Calculated properties

Au2AgSn (P4/mmm) was studied in DFT-PBEsol (remark: without LO-TO splitting), where its highest-frequency Γ mode without LO–TO splitting equals 155 1/cm.
Within DFT-r2SCAN, RbCa₂Cl₅ (Immm, orthorhombic) (pressure: 4.5 GPa) is found to have a calculated min. direct gap of 5.128 eV.
Within r2SCAN+D3(BJ), Ga₆Se₅S (P3m1, trigonal) (pressure: 6 GPa) is found to have a minimum optical phonon frequency ω_min at the Γ point (imaginary modes negative) of 29.73 1/cm.
Within DFT-r2SCAN, 312 MAX phase Ti₃C₂Ge (-1.6% (0001) biaxial strain) is found to have an ab-plane electron-phonon resistivity at 300 K of 14.83 μΩ·cm, a 300 K lattice-scattering resistivity along c of 21.42 μΩ·cm, a λ of 0.294 and an electron mean free path at 300 K of 10.26 nm. Experiment gives unstrained Ti3C2Ge (312 MAX phase, P63/mmc) a resistivity of 28 μΩ cm (300 K).
Within EAM (force field), CoPt₄Ni (P4/mmm, tetragonal) (uniaxial strain ∥ [100]: +2.25%) (remark: without LO-TO splitting) is found to have a highest-frequency Γ mode without LO–TO splitting of 235 1/cm.
Within DFT-PBEsol, Ba3Tl2O6 (I4/mmm) is found to have a cell volume per atom of 18.1 Å3/atom.
Within DFT (LDA), Zn₄S₂SeTe (I4̄, tetragonal) is found to have a cell volume per atom of 21.4 Å3/atom.
Zr₂VC₃ (P3̄m1, trigonal) was studied in DFT-HSE06 (remark: without LO-TO splitting), where its highest-frequency Γ mode without LO–TO splitting equals 674 1/cm.
Within PBE0-1/3, CsYS₂ (R3̄m, rhombohedral) is found to have a calculated band gap of 4.39 eV.
Within PET-OMat-S (machine-learned potential), LaRu₂GeSi (I4mm, tetragonal) is found to have a minimum optical phonon frequency ω_min at the Γ point (imaginary modes negative) of 108.9 1/cm.
Fe₄Al₃ (I4/mmm, tetragonal) was studied in PET-OMat-S (machine-learned potential) (remark: without LO-TO splitting), where its highest-frequency Γ mode without LO–TO splitting equals 368 1/cm.
Ba₂TlInBr₅Cl (P1, triclinic) was studied in DFT-HSE06, where its calculated min. direct gap equals 4.373 eV.
Within DFT-PBEsol, BaSrAlNbO₆ (F4̄3m, cubic) (remark: doubtful) is found to have an electron effective mass of 0.90 m₀.
Heusler NbRu₂Ga was studied in DFT-PBEsol, where its cell volume per atom equals 14.4 Å3/atom.
Within SevenNet-l3i5 (machine-learned potential), barium peroxide (BaO₂) (Cmcm, orthorhombic) (uniaxial strain ∥ [010]: -3.6%) is found to have a cell volume per atom of 21.4 Å3/atom. Experimentally, unstrained BaO2 (I4/mmm) has a volume of 16.52 Å³/atom (diffraction).
Within r2SCAN+SOC, Pt₅Cu (P4/mmm, tetragonal) is found to have a N(E) within ~0.2 eV of EF of 1.287 states/eV per atom.
kesterite-type Cu₂ZnGeTe₄ (+1% equibiaxial strain in (110), other strain components zero) was studied in DFT-PBEsol, where its minimum optical phonon frequency ω_min at the Γ point (imaginary modes negative) equals 55.11 1/cm.
Within MACE-MPA-0 (machine-learned potential), lutetium tantalate (LuTaO₄) (I4̄m2, tetragonal) is found to have an E_f of -3.44 eV per atom.
Within TPSS, LaScGa₂ (Fm3̄m, cubic) is found to have a cell volume per atom of 22.4 Å3/atom.
Ba₂AuN (R3̄m, rhombohedral) was studied in DFT-PBEsol, where its E_f equals -0.55 eV per atom.
Within TM, TiRh₂Ge₂ (I4/mmm, tetragonal) (+3% (001) biaxial strain) is found to have a N(E) within ~0.2 eV of EF of 0.700 states/eV per atom.
Within Stillinger-Weber (force field), HgZn4SeTe4 (R3m) is found to have a polycrystalline shear modulus in the Voigt-Reuss-Hill approximation of 20.15 GPa, an E_Hill of 53.71 GPa, a single-crystal elastic constant C11 of 78.05 GPa, a single-crystal elastic constant C12 of 39.36 GPa, a single-crystal elastic constant C13 of 39.29 GPa and a single-crystal elastic constant C33 of 91.34 GPa.
Within DFT-PBEsol, Hf₃Rh₆Zn₂Ga (Immm, orthorhombic) is found to have an E_f of -0.85 eV per atom.
Hf₄Au₄InGa₃ (P4̄3m, cubic) was studied in DD-r2SCANH, where its calculated min. direct gap equals 0.825 eV.